Simulation summary

With HSE06 hybrid DFT, we obtain for CuAg₂AsS₄ in Pc, No. 7 a calculated direct gap Eg^dir of 1.37 eV.
With HSE06 hybrid DFT, we obtain for TaO(PO4) in Pnma a calculated direct gap Eg^dir of 4.60 eV and a calculated E_gap with SO coupling of 4.55 eV.
With r2SCAN+rVV10, we obtain for silver iodide in P6₃mc, No. 186 a calculated direct gap Eg^dir of 1.88 eV. In the lab, AgI (wurtzite, P63mc) shows a band gap of 2.8 eV (300 K).
With HSE06 hybrid DFT, we obtain for Ca2Si3O8 in C2/m a calculated direct gap Eg^dir of 6.70 eV.
Calculations on OsAs₁₂O₂₀ in I23, No. 197 with HSE06 hybrid DFT yield a calculated direct gap Eg^dir of 1.90 eV.
With HSE06 hybrid DFT, we obtain for chalcopyrite SnBeAs₂ in I-42d, No. 122 a calculated direct gap Eg^dir of 1.54 eV and a calculated E_gap with SO coupling of 1.21 eV.
Calculations on Cu4TiS4 in I-42m with r2SCAN meta-GGA yield a calculated direct gap Eg^dir of 1.89 eV.
With HSE06+D3, we obtain for CeOBr₂ in P6₃/mmc, No. 194 a calculated direct gap Eg^dir of 2.13 eV, a mass density of 5.88 g/cm3 and an E_compound − E_competing phases of 82 meV per atom.
Calculations on laurionite-type lead hydroxyiodide with HSE06 hybrid DFT yield a calculated direct gap Eg^dir of 3.77 eV.
With r2SCAN+U, we obtain for CuInF6 in R-3 a calculated direct gap Eg^dir of 2.46 eV.
Calculations on SnMgAsP in I2₁2₁2₁, No. 24 with r2SCAN+rVV10 yield a calculated direct gap Eg^dir of 1.39 eV.
Calculations on HfCa₂O₄ in P4₂/ncm, No. 138 with HSE06 hybrid DFT yield a calculated direct gap Eg^dir of 5.39 eV.
With HSE06 hybrid DFT, we obtain for Zn3InAlO6 in R3m a calculated direct gap Eg^dir of 3.11 eV, a mass density of 5.71 g/cm3 and an E_compound − E_competing phases of 34 meV per atom.
With HSE06 hybrid DFT, we obtain for BiGdTe₃ in R3m, No. 160 a calculated direct gap Eg^dir of 1.50 eV.
Calculations on AgHoBaSe₃ in Cmcm, No. 63 with HSE06 hybrid DFT (remark: 4f levels left out) yield a calculated direct gap Eg^dir of 2.35 eV and a calculated E_gap with SO coupling of 1.93 eV.
Calculations on tin disulfide in Fd-3m, No. 227 with HSE06 hybrid DFT yield a calculated direct gap Eg^dir of 2.27 eV, a mass density of 4.29 g/cm3 and an E_compound − E_competing phases of 10 meV per atom. Experimentally, SnS2 (P-3m1) has a smallest direct gap of 2.88 eV (optical measurement). Experimentally, SnS2 (α) has a density of 4.5 g/cm³.
With HSE06 hybrid DFT, we obtain for NbO2 in P21/c a calculated direct gap Eg^dir of 1.53 eV.
With HSEsol, we obtain for Tl₃AsSe₄ in Pnma, No. 62 a calculated direct gap Eg^dir of 1.39 eV, a calculated E_gap with SO coupling of 1.23 eV, a mass density of 7.08 g/cm3 and an E_compound − E_competing phases of -12 meV per atom.
Calculations on BaS3 in Aea2 with HSE06 hybrid DFT yield a calculated direct gap Eg^dir of 2.11 eV. Experimentally, BaS3 (P-421m) has an optical gap of 2.6 eV (give or take 0.1, at room temperature, from a Tauc plot of transmittance, on a polycrystalline film).
Calculations on InCrB₂O₆ in R-3, No. 148 with HSE06 hybrid DFT yield a calculated direct gap Eg^dir of 5.05 eV.
Calculations on spinel cadmium indate in Fd-3m, No. 227 with HSE06 hybrid DFT yield a calculated direct gap Eg^dir of 2.62 eV, a calculated E_gap with SO coupling of 2.54 eV, a mass density of 6.95 g/cm3 and an E_compound − E_competing phases of -37 meV per atom. In experiments on it, the density is 6.92 g/cm³ (spinel, powder).
Calculations on thorium oxyselenide in P4/nmm, No. 129 with HSE06 hybrid DFT yield a calculated direct gap Eg^dir of 1.61 eV. In the lab, ThOSe (P4/nmm) shows a band gap of 1.65 eV (single crystal, single-crystal optical absorption).
Calculations on LiSrAs in Pnma with HSE06 hybrid DFT yield a calculated direct gap Eg^dir of 1.73 eV.
Calculations on Zn2ZrO4 in P4322 with HSE06 hybrid DFT yield a calculated direct gap Eg^dir of 4.67 eV, a calculated E_gap with SO coupling of 4.66 eV, a mass density of 5.72 g/cm3 and an E_compound − E_competing phases of 85 meV per atom.
Calculations on Cd₂AgF₅ in Cmcm, No. 63 with r2SCAN0 yield a calculated direct gap Eg^dir of 4.38 eV, a mass density of 5.52 g/cm3 and an E_compound − E_competing phases of 69 meV per atom.
With HSE06 hybrid DFT, we obtain for Ag3CdI3 in C2/m a calculated direct gap Eg^dir of 1.10 eV.
With HSE06 hybrid DFT, we obtain for InBiS₂ in Pmc2₁, No. 26 a calculated direct gap Eg^dir of 0.82 eV.
With HSE06 hybrid DFT, we obtain for LiSrSb in Pnma a calculated direct gap Eg^dir of 1.15 eV.
With HSE06 hybrid DFT, we obtain for GaSr₂SbO₆ in R-3, No. 148 a calculated direct gap Eg^dir of 3.42 eV.
With r2SCANh, we obtain for Ti₂RaO₅ in Pnma, No. 62 a calculated direct gap Eg^dir of 4.47 eV, a calculated E_gap with SO coupling of 4.19 eV, a mass density of 5.92 g/cm3 and an E_compound − E_competing phases of -10 meV per atom.
Calculations on OsLiF₆ in R-3, No. 148 with HSE06 hybrid DFT yield a calculated direct gap Eg^dir of 3.67 eV.
With r2SCANh, we obtain for Mg2CrNb2O8 in C2/c a calculated direct gap Eg^dir of 1.45 eV, a mass density of 4.74 g/cm3 and an E_compound − E_competing phases of 71 meV per atom.